Compound, Space group, System, Functional, Remark, Result, experiment
Cu2GaN2I, "I-4m2, tetragonal", -, DFT (PBE), -, theoretical energy band gap 0.00 eV, -
titanium tantalum nitride (TiTaN2), "P4/mmm, tetragonal", -, AM05, -, average volume per atom 9.9 Å³/atom, -
ZnCl2 (zinc chloride), -, 2D sheet, PET-OMat-S (machine-learned potential), -, mean 2D Young's modulus 29.56 N/m, -
NaGe3P3, "Pmc2_1, orthorhombic", -2% biaxial strain in the (001) plane, DFT (PBE), -, lattice parameter a 3.597 Å; unit-cell edge length b 8.331 Å; unit cell dimension c 10.72 Å; ρ_calc 3.452 g/cm³; mean nearest-neighbour (NN) spacing 2.450 Å; min. P–1NN distance 2.349 Å, "NaGe3P3 (Pmc21): a = 3.628, b = 8.407, c = 10.332 Å (93 K, diffraction, on the paper's own axes)"
ordered In0.75Ga0.25Te, "I-42m, tetragonal", -, DFT (PBEsol), without LO-TO splitting, highest phonon wavenumber at q = 0 (without LO–TO splitting) 198 cm-1, -
ordered Mg0.75Zn0.25O, "R-3m, rhombohedral", -, DFT (PBEsol), -, theoretical direct band gap 3.288 eV, -
ordered W0.5Mo0.5Te2, "P-6m2, hexagonal", -, GW (G0W0@PBE), -, theoretical energy band gap 1.05 eV, -
platinum telluride (PtTe), -, 2D sheet, DFT (PBEsol), -, workfunction 4.63 eV, -
ordered ZrS0.75Se0.75Te0.5, "Pm, monoclinic", -, DFT (PBE), -, density of states within about 0.4 eV of the Fermi energy 0.214 states/eV per atom, -
ordered In0.5Al0.5As0.5Sb0.25P0.25, "Pm, monoclinic", +1% biaxial strain in the (100) plane, PET-OMAD-S+D3(BJ) (machine-learned potential), -, average volume per atom 25.6 Å³/atom, -
zinc-blende GaN, F-43m, +1% biaxial strain in the (001) plane, DFT (PBEsol), without LO-TO splitting, highest phonon wavenumber at q = 0 (without LO–TO splitting) 531 cm-1, unstrained GaN (F-43m): highest zone-centre phonon 552 cm⁻¹
LiNbO2 (lithium niobite), "P6_3/mmc, hexagonal", -, GW (G0W0@PBE), -, theoretical direct band gap 2.380 eV, -